First-principles data

DFT (r2SCAN) predicts that TiYSi in P4/nmm has a density of states N(E) averaged over approximately EF ± 0.2 eV of 0.927 states/eV per atom.
In the lab, SnSSe (alloy, P-3m1) shows a band gap of 1.59 eV (nanostructure, diffuse reflectance). PBE+D3(BJ) gives Janus SnSSe ((0001) plane strained biaxially by +1.5%) a calculated band-gap energy of 0.62 eV.
DFT-PBEsol predicts that SnCaO₃ in Pm3̄m (fixed SrSnO₃ cell) (remark: doubtful) has a hole conductivity effective mass (directional harmonic mean) of 1.017 m₀.
PBE+D3(BJ) predicts that HfNCl in R3̄m ((0001) plane strained biaxially by +1.6%) has a static k value of 11.2.
DFT-PBEsol predicts that AlFe₂Ta in Fm3̄m (fixed CrFe₂Al cell) has a magnetic moment per atom of 0.00 Bohr magnetons per atom.
DFT-PBEsol predicts that GaBi₂ScO₆ in R3̄ has a hole conductivity effective mass (directional harmonic mean) of 1.673 m₀.
RPBE gives ordered Hg₀.₂₅Mg₀.₇₅S₀.₅Se₀.₅ in Cmm2 a volume of 26.7 A^3/atom.
DFT (r2SCAN) predicts that InV₃Sc₂O₉ in P6₃cm has a largest atomic spin magnetic moment of 1.750 Bohr magnetons.
DFT-PBEsol gives NbHf in P2₁/m a mean distance d_avg of the 14 nearest atoms from the Hf site of 3.144 Å.
PET-OMat-S+D3(BJ) (machine-learned potential) predicts that AlGa₂SbAs₂ in P3m1 (ε = -3% along [112̄0], all other strain components zero) has a softest optical mode frequency at q = 0 (negative if unstable) of 42.87 cm^-1.
EAM (force field) predicts that CuTi in R3̄m (remark: doubtful: it relaxed to a cell whose proportions differ from the given one's by over 8%) has a softest optical mode frequency at q = 0 (negative if unstable) of 117.2 cm^-1.
DFT-PBE predicts that HfZrO2 in P321 has a density of states N(E) averaged over approximately EF ± 0.4 eV of 0.065 states/eV per atom.